First-principles data

Q: What does r2SCAN with HSE06 band edges give for a Gd dopant on a Sr site in BaSr2O3 in P-3m1 (in the growth limit that most favours this defect) (remark: further charges may be stable)?
A: The formation energy with Fermi level in mid gap is -1.58 eV.

Q: What does r2SCAN with HSE06 band edges give for Tm on Li's site in Li2TaNbO6 in R3 (site 3a at 0 0 0, in the growth that favours it most) (remark: further charges may be stable)?
A: The formation energy with Fermi level in mid gap is -1.50 eV.

Q: What does HSE06 + spin-orbit coupling give for CsLaZnTe3 in Cmcm?
A: The undoped Seebeck coefficient (900 K) is -307 μV/K.

Task: estimate the r2SCAN with HSE06 band edges result for a La-on-Ba antisite in BaLa2Sc2O7 in P4_2/mnm (in the growth limit that most favours this defect) (remark: further charges may be stable).
Answer: formation energy with Fermi level in mid gap -0.97 eV

Q: What does r2SCAN + spin-orbit coupling give for K2FeIO6 in Fm-3m?
A: The orbital moments (spins along c, Fe) is 0.017 μB and the orbital moments (spins along a, Fe) is 0.017 μB.

Task: estimate the GW (G₀W₀@r2SCAN) result for FeSi4P4 in P1.
Answer: calculated band gap 1.4 eV
In experiments on it, the band gap is 1.18 eV (powder, diffuse reflectance).

Q: What does r2SCAN meta-GGA give for NiPdAs in P-62m?
A: The lowest plasmon is 18.06 eV and the width of hyperbolic range is 0.00 eV.

Task: estimate the r2SCAN with HSE06 band edges result for a Ta-on-Bi antisite in BiTa7O19 in P-6c2 (in the growth limit that most favours this defect).
Answer: formation energy with Fermi level in mid gap 0.70 eV

Task: estimate the r2SCAN + spin-orbit coupling result for ScNb2Mn3 in P4/mmm.
Answer: magnetic anisotropy constant 0.49 MJ/m³, magnetic anisotropy energy 0.11 meV per magnetic atom, magnetic anisotropy field 1.7 T, magnetic hardness parameter 1.09 and bound on the energy product 104 kJ/m³

Task: estimate the r2SCAN+rVV10 shifted to the HSE06 gap result for C20H20MnN6O10 in P-1.
Answer: onset of direct absorption at 10 per μm 4.60 eV and direct absorption at 589 nm 3.2 per μm

Task: estimate the r2SCAN meta-GGA result for Li2NbO3 in P-1.
Answer: states at the Fermi level 0.026 per eV per atom

Q: What does r2SCAN+rVV10 with HSE06 band edges give for an I-42d ZnSiAs2 (101)/I-42d AgGaS2 (101) junction (remark: this method missed its lab check)?
A: The conduction offset (film less substrate) is 0.16 eV.